First-principles data

We ran HISS on KAsS2 (space group P-3m1) and found that its electron effective mass is 0.23 m_e.
We ran HSE06@PBE on AuF (space group I41/amd) and found that its computed smallest direct gap is 1.350 eV.
When the cadmium mercury zinc sulfide CdHg2Zn2S5 (space group Imm2) is calculated with PET-OMAD-S (machine-learned potential), the bulk modulus is 65 GPa.
When Ge3C (space group R-3m) is calculated with HISS, the volume is 17 Å³/atom.
When Mg2ZnSSe2 (space group Cmc2_1) is calculated with WC (remark: doubtful: it includes the strain energy of another functional's geometry), the formation energy is -1.1 eV/atom.
We ran r²SCAN+rVV10 on the platinum indium fluoride PtInF6 (space group C2/m) and found that its formation energy is -1.9 eV/atom.
We ran HSE on the lithium yttrium sulfide LiYS2 (space group I4_1/amd) (+0.8% (001) biaxial strain) and found that its computed band gap is 2.9 eV.
We ran MS1 on Cd4Br3Cl5 (space group Pm) (remark: doubtful: it includes the strain energy of another functional's geometry) and found that its energy of mixing from CdBr2 and CdCl2 in the R-3m structure is 1.732 meV/atom.
We ran r²SCAN on the Ba-Sr-Ag compound Ba2Sr2Ag (space group P4/mmm) and found that its resistivity at 300 K is 47 μΩ cm.
When Ga2NP (space group R3m) (+3% (0001) biaxial strain) is calculated with SevenNet-0 (machine-learned potential) (remark: without LO-TO splitting), the highest zone-center phonon is 488 cm-1.
We ran r²SCAN+rVV10 on C5H3ClN2O2 (space group P1) and found that its volume is 11 Å³/atom. In the lab, it shows a volume of 11.50 Å³/atom (100 K, diffraction).
We ran GGA-PBEsol on Bi4As2Se3S (space group Cm) and found that its shear modulus (Hill average) is 20.83 GPa, its Young's modulus (Hill average) is 52.97 GPa, its highest zone-centre vibration of the computed cell is 264.0 cm⁻¹, its energy of mixing from Bi2AsS2 and Bi2AsSe2 in the C2/m structure is 1.590 meV/atom, its Poisson's ratio (Hill average) is 0.271 and its longitudinal speed of sound in a polycrystal is 2.896 km/s.
We ran r²SCAN+D3(BJ) on α-Bi2SeO5 (uniaxially strained by +1.6% along [001]) and found that its lattice constant a is 11.30 Å, its lattice constant b is 16.20 Å, its lattice constant c is 5.568 Å, its density is 7.519 g/cm³, its mean distance to the nearest neighbour is 1.928 Å and its shortest distance from Bi to its first shell of neighbours is 2.061 Å. Experiment gives Bi2SeO5 (Aem2) a = 11.425, b = 16.244, c = 5.487 Å (293 K, diffraction, on the paper's own axes).
When the calcium cadmium zinc telluride CaCd2ZnTe4 (space group R3m) is calculated with PET-OMat-S+D3(BJ) (machine-learned potential), the formation energy is -0.6 eV/atom.
We ran GGA-PBEsol on the silver copper vanadium selenide AgCu2VSe4 (space group P-42m) and found that its formation energy is -0.4 eV/atom.
When the strontium silver gallium silicide SrAg2GaSi (space group I4mm) is calculated with HSE, the computed band gap is 0.0 eV.